Computed values

h-MgO
functional: PBE
mean atomic volume: 11.4 Å³ per atom
measured: MgO (Fm-3m): volume = 9.31 Å³/atom (296 K, diffraction)

In6P5As in Cm, -1% uniaxial strain along [001]
functional: GFN1-xTB (tight binding)
mean atomic volume: 26.7 Å³ per atom

orthorhombic GaInPSb in Pmm2, #25, under biaxial strain of +1.2% in the (100) plane
functional: PBEsol
mean atomic volume: 27.3 Å³ per atom

orthorhombic TiHfSr<sub>2</sub>O<sub>6</sub> in Pmm2, #25
functional: SevenNet-0 (machine-learned potential)
mean atomic volume: 13.4 Å³ per atom

cubic GaCuSi in F-43m, #216
functional: PBE
mean atomic volume: 16.6 Å³ per atom

orthorhombic Hf<sub>7</sub>ZrSi<sub>8</sub> in Pmmm, #47
functional: PBEsol
mean atomic volume: 17.1 Å³ per atom

monoclinic Ga<sub>2</sub>PAs in Cm, #8, under biaxial strain of -2% in the (100) plane
functional: PBEsol
mean atomic volume: 20.7 Å³ per atom

Tl3AsSe3 in R3m
functional: r²SCAN
mean atomic volume: 30.1 Å³ per atom
measured: volume = 28.50 Å³/atom (diffraction)

orthorhombic SnGe<sub>2</sub>SiO<sub>8</sub> in Cmmm, #65
functional: r²SCAN
mean atomic volume: 9.6 Å³ per atom

corundum-type Ti<sub>2</sub>O<sub>3</sub> in R-3c, #167
functional: PBEsol
mean atomic volume: 10.2 Å³ per atom
measured: volume = 10.53 Å³/atom (diffraction)

In2Ga5AlN8 in P3m1, -0.8% biaxial strain in the (0001) plane
functional: GFN1-xTB (tight binding)
mean atomic volume: 13.7 Å³ per atom

trigonal Ga<sub>3</sub>Al<sub>3</sub>N<sub>4</sub>As<sub>2</sub> in P3m1, #156
functional: PBEsol
mean atomic volume: 14.2 Å³ per atom

L12 Pd<sub>3</sub>Lu
functional: PBE
mean atomic volume: 17.1 Å³ per atom
measured: volume = 16.35 Å³/atom (diffraction)

ErNbS4 in I-4m2
functional: PBEsol
mean atomic volume: 22.7 Å³ per atom

tetragonal TaGaSr<sub>2</sub>O<sub>6</sub> in I4/m, #87, uniaxial [001] strain of -1%
functional: PBE
mean atomic volume: 12.6 Å³ per atom
measured: unstrained TaGaSr2O6 (I4/m): volume = 12.27 Å³/atom (298 K, diffraction)

tetragonal KRbCl<sub>2</sub> in P4/mmm, #123, uniaxial [100] strain of +1.5%
functional: PW91
mean atomic volume: 35.5 Å³ per atom

tetragonal NiCoFe<sub>2</sub> in P4/mmm, #123, under biaxial strain of -0.5% in the (001) plane
functional: PET-OMat-S (machine-learned potential)
mean atomic volume: 10.3 Å³ per atom

tetragonal Cu<sub>3</sub>Ni in I4/mmm, #139
functional: MACE-MPA-0 (machine-learned potential)
mean atomic volume: 11.7 Å³ per atom

orthorhombic MoW in Cmme, #67, under biaxial strain of -1% in the (010) plane
functional: PBE
mean atomic volume: 15.8 Å³ per atom

trigonal PbGeSe<sub>3</sub> in P3m1, #156, under biaxial strain of +3% in the (0001) plane
functional: rVV10
mean atomic volume: 26.8 Å³ per atom

hexagonal GaN
functional: PW91
mean atomic volume: 11.9 Å³ per atom
measured: volume = 11.52 Å³/atom (diffraction)

monoclinic Ni<sub>2</sub>GeSi in P2<sub>1</sub>, #4, under biaxial strain of +1.2% in the (001) plane
functional: MACE-MPA-0 (machine-learned potential)
mean atomic volume: 12.2 Å³ per atom

monoclinic Co<sub>2</sub>Pt<sub>2</sub>SiGe<sub>3</sub> in Pm, #6
functional: LDA
mean atomic volume: 14.0 Å³ per atom

tetragonal SnCdO<sub>2</sub> in P4/nmm, #129
functional: MACE-MPA-0+D3(BJ) (machine-learned potential)
mean atomic volume: 16.0 Å³ per atom